{"compound": "half-Heusler TiCoSb", "space_group": "F-43m", "system": "(110) surface, 12.5 Å film", "method": "LAK", "electron affinity (EA) [eV]": 4.02}
{"compound": "PdNiSi2", "space_group": "Pmc21", "method": "DFT-PBE", "atomic volume [Å3/atom]": 13.6}
{"compound": "PtSeTe", "space_group": "#8", "system": "S-for-Se substitution (site 2 of 3), 1 in every 9 substituted", "method": "DFT-PBEsol", "a [Å]": 12.07, "unit cell dimension b [Å]": 3.897, "c [Å]": 8.482, "average distance from the impurity site to the 3 nearest atoms [Å]": 2.444, "ΔV_atom/V_atom [%]": -0.181}
{"compound": "ReSTe", "space_group": "I-4m2", "system": "neutral S vacancy, 24-atom cell, from the pure elements", "method": "DFT-PBEsol", "remark": "doubtful: it includes the strain energy of another functional's geometry", "defect formation enthalpy ΔHf [eV]": 4.55}
{"compound": "(10-10)-oriented w-BN surface", "space_group": "#186", "system": "thickness t = 4.4 Å", "method": "non-SCC DFTB+LJ (tight binding)", "surface energy γ [J m⁻²]": -1.21}
{"compound": "Al3As2P", "space_group": "Cmc21", "method": "revPBE", "average high-frequency dielectric constant": 8.929}
{"compound": "CaMg2Bi2", "space_group": "P-3m1", "system": "(0001) surface, 22.8 Å film", "method": "DFT-PBEsol", "surface energy γ [J m⁻²]": 0.55}
{"compound": "(100)-oriented Ni2Co2Fe surface", "space_group": "#12", "system": "thickness t = 7.1 Å", "method": "DFT-PBEsol", "surface energy γ [J m⁻²]": 2.88}
{"compound": "K2TaNbO6", "space_group": "Amm2", "system": "neutral O vacancy (site 4 of 5), 30-atom cell", "method": "DFT (r2SCAN)", "mean radial shift ⟨Δr⟩ of the defect's first neighbours (negative if inward) [Å]": 0.162, "maximum atomic displacement in the host lattice [Å]": 0.188}
{"compound": "(110)-oriented Ti2CN surface", "space_group": "#123", "system": "thickness t = 8.6 Å", "method": "DFT (LDA)", "work function [eV]": 3.78}
{"compound": "(001)-oriented α-MoSi2 surface", "system": "thickness t = 15.6 Å", "method": "DFT (r2SCAN)", "electronic DOS in a window of about ±0.2 eV centered on the Fermi energy [states/eV per atom]": 0.182}
{"compound": "YNaS2", "space_group": "#166", "system": "neutral Y vacancy, supercell size: 28 atoms, reference: pure elements", "method": "SevenNet-l3i5 (machine-learned potential)", "defect formation enthalpy ΔHf [eV]": 8.97}
{"compound": "B2 GaNi", "system": "neutral Ga vacancy, gallium-rich, 32 atoms/cell", "method": "DFT-PBE", "defect formation enthalpy ΔHf [eV]": 1.16}
{"compound": "Ni4CuAl5", "space_group": "#12", "method": "DFT (r2SCAN)", "electronic DOS in a window of about ±0.4 eV centered on the Fermi energy [states/eV per atom]": 0.372}
{"compound": "(001)-oriented Cd2Au3 surface", "space_group": "#12", "system": "thickness t = 4.7 Å", "method": "DFT-PBEsol", "average nearest-neighbor distance ⟨dNN⟩ [Å]": 2.736, "geometric slab thickness excluding atomic radii [Å]": 2.925, "minimum interatomic distance [Å]": 2.723}
{"compound": "ordered GeS0.25Se0.75", "space_group": "#26", "system": "free-standing 2D crystal, 1-layer-thick film", "method": "HSE06@PBE", "calculated band gap [eV]": 1.66, "measured": "GeS0.25Se0.75 (alloy, Pnma): band gap 1.27 eV (nanostructure, diffuse reflectance)"}
{"compound": "zincblende GaP", "space_group": "#216", "system": "Si-for-Ga substitution, x_Si = 25%", "method": "DFT-PBEsol", "remark": "doubtful", "total spin magnetic moment of the cell [Bohr magnetons]": 0.139, "largest on-site spin moment [Bohr magnetons]": 0.013}
{"compound": "PbTaS2", "space_group": "#194", "system": "Bi-for-Pb substitution, 1 in every 8 substituted", "method": "DFT (LDA)", "a [Å]": 3.305, "c [Å]": 17.63, "average distance from the impurity site to the 2 nearest atoms [Å]": 2.853, "ΔV_atom/V_atom [%]": 0.116}
{"compound": "Zr3SiO8", "space_group": "#65", "system": "neutral Zr vacancy (site 1 of 2), 24-site supercell", "method": "DFT-PBE", "remark": "doubtful: the moment doesn't fit the electron count, so bands are partly filled on this k-mesh", "total spin magnetic moment of the cell [Bohr magnetons]": 1.142, "largest on-site spin moment [Bohr magnetons]": 0.140}
{"compound": "3C-SiC", "space_group": "F-43m", "method": "optB88-vdW", "atomic volume [Å3/atom]": 10.5, "measured": "volume 10.35 Å³/atom (diffraction)"}
{"compound": "(010)-oriented MoW2 surface", "space_group": "#65", "system": "thickness t = 4.8 Å", "method": "EAM (force field)", "surface energy γ [J m⁻²]": 2.68}
{"compound": "InS", "space_group": "#194", "method": "DFT-PBEsol", "hole effective mass (harmonic mean over directions) [m₀]": 0.234}
{"compound": "Al5InSb6", "space_group": "#21", "system": "neutral Al vacancy (site 2 of 3), supercell size: 24 atoms, reference: pure elements", "method": "MACE-MPA-0+D3(BJ) (machine-learned potential)", "defect formation enthalpy ΔHf [eV]": 1.50}
{"compound": "GaAlB4N6", "space_group": "P3m1", "method": "HSE06@PBE", "calculated widest DOS gap near the Fermi level EF [eV]": 4.509, "calculated HOMO-LUMO gap [eV]": 4.509}
{"compound": "MnPbCl2I2", "space_group": "#10", "system": "free-standing 2D crystal, 2-layer stack", "method": "DFT (LDA)", "electron affinity (EA) [eV]": 4.53}
{"compound": "(11-20)-oriented AuPt surface", "space_group": "#187", "system": "thickness t = 9.7 Å", "method": "DFT-PBEsol", "surface energy γ [J m⁻²]": 1.63}
{"compound": "Sc2GaAl3N6", "space_group": "C2/m", "method": "RPBE", "remark": "doubtful: it includes the strain energy of another functional's geometry", "alloy formation enthalpy from the R-3m parent compounds ScAlN2 and GaAlN2 [meV per atom]": -2.999}
{"compound": "TaC", "system": "(110)-oriented film, thickness ≈ 8 Å, Zr substituted for the outermost Ta", "method": "DFT-PBEsol", "average nearest-neighbor distance ⟨dNN⟩ [Å]": 2.055, "z_max − z_min of the atomic positions [Å]": 6.917, "nearest-neighbour distance from a substitution site to the rest of the slab [Å]": 2.103}
{"compound": "GaIn3O6", "space_group": "R3", "system": "Ge substituting for Ga, 1 in 4", "method": "DFT-PBE", "remark": "doubtful: it includes the strain energy of another functional's geometry", "energy of substitution [eV]": 1.09}
{"compound": "(010)-oriented Ru2WZr3Si3 surface", "space_group": "#38", "system": "thickness t = 11.9 Å", "method": "DFT (r2SCAN)", "remark": "doubtful: it includes the strain energy of another functional's geometry", "surface energy γ [J m⁻²]": 2.63}
{"compound": "(10-10)-oriented wurtzite MgTe surface", "system": "thickness t = 4.0 Å", "method": "HSE06@PBE", "ionisation energy [eV]": 6.30}
{"compound": "Al3BN4", "system": "free-standing 2D crystal", "method": "DFT (LDA)", "electron affinity (EA) [eV]": 2.17}